Simulation summary

Measurements on Al2GaN3 (alloy, P63mc) find a band gap of 4.87 eV (film, optical transmittance and reflectance). Al2GaN3 (Cm) was studied in DFT (r2SCAN), where its calculated band-gap energy equals 3.74 eV.
Within PBE0@PBE, the (11-20) surface plane of BiNbLi2O6 (R-3) (10.5 Å film) is found to have a calculated band-gap energy of 2.84 eV.
Within rev-vdW-DF2, a 2D slab of CrSeTe (P3m1) (2 layers) is found to have a calculated band-gap energy of 0.00 eV.
Within hybrid DFT (HSE06), a sheet of Ge4H (with F for the outermost H) is found to have a calculated band-gap energy of 0.84 eV.
AgCuIn2S4 (I-4) was studied in DFT-PBEsol (remark: doubtful: the gap is so narrow that the bands may be crossed or inverted), where its calculated band-gap energy equals 0.05 eV.
Within RPBE, Al8Ni4NbTaTi2 (Fmm2) is found to have a calculated band-gap energy of 0.00 eV.
The (010) surface plane of orthorhombic NiTiSi (Pnma) (5.4 Å film) was studied in DFT-PBEsol, where its calculated band-gap energy equals 0.00 eV.
In the lab, bulk CdF2 (cubic fluorite, Fm-3m) shows a band gap of 8.0 eV. The (111) surface plane of fluorite CdF2 (Fm-3m) (6.2 Å film) was studied in revTPSS, where its calculated band-gap energy equals 3.51 eV.
Within DFT (LDA), the (110) surface plane of MoTi (C2/m) (9.8 Å film) is found to have a calculated band-gap energy of 0.00 eV.
Measurements on bulk MgSe (zinc blende, F-43m) find a band gap of 4.05 eV (300 K). Within DFT-PBEsol, the (110) surface plane of zinc-blende MgSe (F-43m) (4.2 Å film) is found to have a calculated band-gap energy of 3.10 eV.
Within PW91, the (010) surface plane of PdPtGe2 (P21/m) (7.3 Å film) is found to have a calculated band-gap energy of 0.00 eV.
As measured, bulk MgSb2O6 (P42/mnm) has a band gap of 4.05 eV (powder, UV-vis diffuse reflectance). The (100) surface plane of MgSb2O6 (P42/mnm) (4.7 Å film) was studied in PBE0@PBE, where its calculated band-gap energy equals 4.22 eV.
Within PBE+D3, GaTeCl (Pnnm) is found to have a calculated band-gap energy of 2.27 eV.
Within DFT-PBEsol, the (110) surface plane of Al2YN3 (Cmc21) (10.0 Å film) is found to have a calculated band-gap energy of 2.07 eV.
As measured, bulk SiO2 (quartz, P3121) has a band gap of 9.0 eV (approximate). Within HSE06@PBE, the (0001) surface plane of alpha-quartz SiO2 (7.4 Å film) is found to have a calculated band-gap energy of 5.41 eV.
Experimentally, bulk Al2O3 (θ, C2/m) has a band gap of 7.4 eV. The (100) surface plane of theta-Al2O3 (C2/m) (17.2 Å film) was studied in HSE06@PBE, where its calculated band-gap energy equals 6.10 eV.